| Formula | Symmetry | System | Theory | Remark | Result | lab value |
|---|---|---|---|---|---|---|
| Ga₂InB₃N₃P₃ | P31m, No. 157 | - | PBE | - | G_VRH 100.2 GPa; Hill Young's modulus EH 244.6 GPa; maximum zone-centre phonon frequency ω_max of the modelled cell 862.8 1/cm; ΔE_mix vs. P3m1 InBNP and P3m1 GaBNP -3.361 meV/atom | - |
| AuSe(010) slab | C2/m, No. 12 | 5.6 Å film | revPBE | - | N(E) within ~0.2 eV of EF 0.490 states/eV per atom | - |
| Cr₂CuS₄ | I4₁/amd, No. 141 | neutral interstitial O, 28-atom cell | r2SCAN | - | N(E) within ~0.4 eV of EF 0.312 states/eV per atom; spin polarisation in the vicinity of the Fermi level 73.52 %; cell spin magnetic moment 20.09 μB; largest local spin magnetic moment μ_spin 2.608 μB | - |
| S | P3₁21, No. 152 | As substitutional, under +1.5% of biaxial strain in the (0001) plane, 1 in 24 | revPBE | - | cell spin magnetic moment 1 μB; largest local spin magnetic moment μ_spin 0.239 μB | - |
| Al₄AsP₃O₁₆ | I-4, No. 82 | - | PBE | - | cell volume per atom 16.2 A^3/atom | - |
| Fe2Ni3 | Immm | (001) surface, 19.0 Å film | PBE | - | avg. NN distance rNN 2.478 Å; film thickness (nucleus to nucleus) 17.61 Å; shortest interatomic distance 2.454 Å | - |
| Ge2SeTe | P21/m | sheet, 2 layers | HSE06@PBE | doubtful: the cells may differ in a second way, such as a distortion that only some of them made, so their differences needn't come from the stated change | computed minimum direct band gap 0.740 eV | - |
| Mg3Zn2O5 | I4/mmm | (110) surface, 6.4 Å film | PBEsol | - | γ_surf 0.90 J/m^2 | - |
| ordered Sc₀.₅Al₀.₅N(11-20) slab | R-3m, No. 166 | 9.1 Å film | WC | doubtful: it includes the strain energy of another functional's geometry | γ_surf 2.98 J/m^2 | - |
| ordered InP₀.₅Sb₀.₅(11-20) slab | P3m1, No. 156 | 13.3 Å film | r2SCAN | - | computed Eg 0.73 eV | - |
| ordered AlAs₀.₅Sb₀.₅(11-20) slab | R3m, No. 160 | 10.6 Å film | HSE06@PBE | - | computed Eg 1.11 eV | - |
| Ruddlesden–Popper CdCs₂Cl₄ | I4/mmm, No. 139 | - | PBE+D3(BJ) | - | heat of formation -1.97 eV/atom | formation enthalpy = -1326 kJ/mol (powder, 298.1 K, solution calorimetry) |
| CaO(001) slab | - | 9.7 Å film | HSE06@PBE | - | E_vac − E_VBM 5.31 eV | - |
| beta-GaAlO3 | C2/m | (100) surface, 11.8 Å film | PBE+D3(BJ) | - | E_vac − E_VBM 6.83 eV | - |
| rock salt NbC(110) slab | - | 11.0 Å film | PBEsol | - | γ_surf 3.35 J/m^2 | NbC (Fm-3m): mean surface energy = 2.35 J/m² |
| TaNbP4 | Cm | (010) surface, 8.1 Å film | PBE | - | computed Eg 0.00 eV | - |